DFT-PBEsol run on kesterite-type Cu2ZnGeS4, point defect Na_Cu (site 1 of 2), 1 out of 10 finished: theoretical widest gap near the Fermi level = 0.641 eV, theoretical gap between filled and empty levels = 0.641 eV; vs observed: undoped Cu2ZnGeS4 (I-4): band gap = 2.25 eV (single crystal, spectroscopic ellipsometry at room temperature)
optB88-vdW run on Ga2AlBN4 (space group P-42m), point defect In_B, 1 out of 4 finished: theoretical widest gap near the Fermi level = 2.502 eV, theoretical gap between filled and empty levels = 2.502 eV
MACE-MPA-0 (machine-learned potential) run on NbWMo2Se8 (space group Cm), neutral point defect W_Mo (site 2 of 2), 24-atom supercell, referenced to the pure elements (remark: doubtful: it includes the strain energy of another functional's geometry) finished: formation energy = 0.33 eV
CAM-B3LYP run on AlIn5P2As3Sb (space group Pm) finished: theoretical band gap = 2.71 eV